Calculated properties

ScIrBi in F-43m, (110) surface, 9.0 Å film by PET-OMAD-S (machine-learned potential) -> surface energy 1.09 J/m2
orthorhombic GdAlO3, Dy_Gd defect, 25% Dy doping by HSE06 (remark: doubtful) -> calculated widest gap near the Fermi level 6.120 eV; vs experiment: undoped GdAlO3 (Pnma): optical gap 7.08 eV (host exciton energy)
ordered BaSrSi0.75Ge0.25 in P-43m by PBEsol+D3(BJ) -> mean electron mass 0.18 m_e
Mn4Fe3RuNi4Ga4 in P-43m by r2SCAN -> net moment 1.03 μB/atom
Ba2 Ca1 O6 Ru1 in I4/m, Ca_Ba^{0} defect, 30-atom simulation cell by r2SCAN (remark: not the ground state) -> density of states within about 0.4 eV of the Fermi level 0.333 states/eV per atom, spin polarisation near the Fermi level 98.10 %, net spin moment of the cell 6 μB, largest spin moment on one atom 1.447 μB
IrRhZn4Si2 in P-6m2, (11-20) surface, 6.0 Å film by r²SCAN+SOC (remark: doubtful) -> density of states within about 0.2 eV of the Fermi level 0.428 states/eV per atom
Ag3 Na1 S2 Se2 Zr1 in Cmm2 by r2SCAN -> calculated band gap 1.62 eV
La2CoPdC in P4/mmm, Cd substituting for Pd, 1 in 6 by AM05 (remark: doubtful: it includes the strain energy of another functional's geometry) -> substitution energy 0.70 eV
Bi1 Fr1 Pb1 (010) in Imm2, film 14.3 angstroms in thickness by HSE06 -> ionization energy 3.62 eV
ordered Hf0.5Zr0.5GeO4 in Pm, Ge_Hf^{0} defect, 48-atom simulation cell by HSE06 -> mean outward shift of the defect site's first shell of neighbours -0.138 Å, largest shift of a host atom 0.168 Å
Rh1 Sn4 (001) in I41/acd, film 11.6 angstroms in thickness by PBEsol -> work function 4.23 eV
ordered W0.4Mo0.6S0.8Se1.2 in Cm, Se_W^{0} defect (next to 2 S and 4 Se), 30-atom host supercell, chemical potentials taken from the elemental phases by rVV10 -> defect formation energy 4.61 eV